{"compound": "orthorhombic Cr1 O3", "space_group": "Ama2", "experiment": "volume = 14.71 Å³/atom (diffraction)", "method": "LDA", "atomic volume [Å³/atom]": 12.8}
{"compound": "rhombohedral Ge5 N8 Si1", "space_group": "R-3m", "method": "r2SCAN", "atomic volume [Å³/atom]": 9.6}